Simulation summary

formula, symmetry, system, method, result, experiment
SrMnSeO6, No. 149, on the lattice of SrMnSO6, TM, total magnetic moment per atom 0.33 μB/atom, -
LaMn7O12, No. 204, -, r2SCAN meta-GGA, DOS within ~0.4 eV of E_F 0.157 states/eV per atom; spin polarization near the Fermi level 99.91 %; maximum local spin moment 3.901 Bohr magnetons, "LaMn7O12 (C2/m): ordered moment = 3.86 μB (for Mn, the largest, on the A-site manganese, at 1.5 K, by neutron diffraction, on a powder)"
Nb4Ge4BiSb3, No. 107, -, r2SCAN meta-GGA, DOS within ~0.4 eV of E_F 0.259 states/eV per atom, -
Rh4Sb4SeS3, No. 146, -1.5% biaxial strain in the (0001) plane, HSE06 hybrid DFT, average electron effective mass 1.93 m0, -